SevenNet-l3i5 (machine-learned potential) gives Ba2 O9 Sn3 Sr1 in P-3m1 a softest optical mode frequency at q = 0 (negative if unstable) of -90.60 cm-1.

SevenNet-l3i5 (machine-learned potential) gives Co1 Fe1 Mn2 in Pmmm (+1% (001) biaxial strain) (remark: doubtful: it relaxed to a cell whose proportions differ from the given one's by over 8%) a mean atomic volume of 11 Å³ per atom.

DFT (r2SCAN) predicts that Ca2 In2 O5 in I4/mmm (remark: doubtful: the k-mesh, or the interpolation on it, may be too coarse) has an incompressibility of 87 GPa.

hybrid DFT (HSE06) predicts that Ba2ZrTiO6 in P4/mmm (+1.6% uniaxial strain along [001], other dimensions held) has a computed band gap of 3.6 eV. In the lab, unstrained Ba2ZrTiO6 (alloy, Pm-3m) shows a band gap of 3.3 eV (diffuse reflectance).

DFT (PBE) gives Nb1 O9 Rb3 Ta2 in P-3m1 (remark: doubtful) a hole effective mass mh* harmonically averaged over directions of 1.484 m0.

DFT (PBEsol) gives Mg1 Pt4 Sn1 in F-43m (remark: doubtful: it includes the strain energy of another functional's geometry) a heat of formation of -0.4 eV/atom.

DFT (PBE) predicts that ordered Zn2Sn0.5Si0.5O4 in I-4 has an electron band mass of 0.26 m0.

DFT (PBEsol) gives Ba1 Mn2 O6 Sn1 in P4/mmm (under 3 GPa pressure) an a-axis lattice constant of 3.828 Å, a c-axis lattice parameter of 7.592 Å, a calculated density of 6.896 g/cm3, a mean nearest-neighbour distance of 2.049 Å, a minimum first-shell distance around O of 1.862 Å and a longest O bond length in the first coordination shell of 1.934 Å.

DFT (PBEsol) gives a two-dimensional crystal of Mo1 S2 Se2 Ta1 an electronic DOS in a window of about ±0.2 eV centered on the Fermi energy of 0.415 states/eV per atom.

HSE06@PBE gives ordered Si0.5Sn0.5 in P63mc (under 4 GPa pressure) a computed lowest direct band-gap energy E_dir of 1.120 eV.

DFT (r2SCAN) predicts that C2 Hf3 N6 Nb5 in Amm2 has a longest N bond length in the first coordination shell of 2.352 Å.

B3LYP+D3(BJ)-ATM gives GaAlSb2 in Pmn21 a computed band gap of 1.4 eV.

PBE+D3(BJ) gives Bi1 Sb3 Se2 Te4 in R3m (+2% (0001) biaxial strain) an a-axis lattice constant of 4.302 Å, a c-axis lattice parameter of 57.36 Å, a calculated density of 6.732 g/cm3, a mean nearest-neighbour distance of 3.004 Å, a minimum first-shell distance around Bi of 3.050 Å and a longest Bi bond length in the first coordination shell of 3.101 Å.

HSE06@PBE gives LiI in Fm-3m (-3% biaxial strain in the (001) plane) a computed lowest direct band-gap energy E_dir of 5.580 eV. In the lab, unstrained LiI (Fm-3m) shows an optical gap of 5.94 eV (lowest exciton peak).

DFT (PBEsol) gives Ag3 Co3 Sn2 in Pmm2 a calculated density of 9.965 g/cm3, a mean nearest-neighbour distance of 2.635 Å, an a-axis lattice constant of 4.515 Å, a lattice constant b of 5.670 Å, a c-axis lattice parameter of 4.803 Å and a mean distance d_avg of the 12 nearest atoms from the Co site of 2.778 Å.

DFT (r2SCAN) predicts that WMoN2 in Pmma has a longest Mo bond length in the first coordination shell of 2.198 Å.

MACE-MPA-0 (machine-learned potential) gives C6 Mo1 Ta5 in Cmmm a mean atomic volume of 11 Å³ per atom.

DFT (PBEsol) predicts that ordered In0.5Al0.5P0.5Sb0.5 in Pmm2 has a mean atomic volume of 27 Å³ per atom.

DFT (PBE) gives Co3 Cu5 Ru2 in P-6m2 a heat of formation of 0.1 eV/atom.

r²SCAN+rVV10 gives C1 Se1 Si2 Te5 in P3m1 (remark: doubtful) an electronic DOS in a window of about ±0.2 eV centered on the Fermi energy of 0.136 states/eV per atom.

DFT (r2SCAN) predicts that C1 Hf1 Mo1 N1 in P3m1 has an electronic DOS in a window of about ±0.2 eV centered on the Fermi energy of 0.362 states/eV per atom and a mean magnitude of the group velocity on the Fermi surface of 3.556 10⁵ m/s.

DFT (PBE) predicts that Co1 Lu2 Pb4 Zn4 in Pmm2 has a heat of formation of -0.1 eV/atom.

TPSS predicts that ordered Cs0.5Rb0.5H in P4/mmm has an electron band mass of 0.51 m0.

DFT (r2SCAN) gives Se1 Sn1 Sr3 in P3m1 a heat of formation of -1.0 eV/atom.

DFT (PBEsol) gives zinc tin nitride in R3m a heat of formation of 0.1 eV/atom.

r²SCAN+rVV10 predicts that ordered PbGeS0.5Se3.5 in Cm (remark: doubtful: it includes the strain energy of another functional's geometry) has a heat of formation of -0.2 eV/atom.

DFT (PBE) predicts that ordered CuGa0.5Al0.5O2 in C2/m has a softest optical mode frequency at q = 0 (negative if unstable) of 98.12 cm-1 and a mean high-frequency relative permittivity of 5.634.

DFT (r2SCAN) gives vanadium mononitride in P63/mmc an electronic DOS in a window of about ±0.2 eV centered on the Fermi energy of 0.333 states/eV per atom and a mean magnitude of the group velocity on the Fermi surface of 2.802 10⁵ m/s.

DFT (PBEsol) gives In3AlNAs3 in P3m1 a calculated density of 5.426 g/cm3, a mean nearest-neighbour distance of 2.356 Å, an a-axis lattice constant of 4.035 Å, a c-axis lattice parameter of 13.24 Å and a mean distance d_avg of the 4 nearest atoms from the N site of 2.255 Å.

PET-OMat-S (machine-learned potential) gives zirconium monoarsenide in Fm-3m a mean atomic volume of 20 Å³ per atom. As measured, ZrAs (P63/mmc) has a volume of 20.16 Å³/atom (diffraction).

DFT-LDA gives a two-dimensional crystal of La2 Mn1 Se2 Te2 an electron band mass of 0.73 m0.

PBE+D3(BJ) predicts that Hf1 S6 Ta1 V1 in P3m1 (at the lattice parameters of VHfTaSe6) has a net spin moment of 0.1 μB per atom.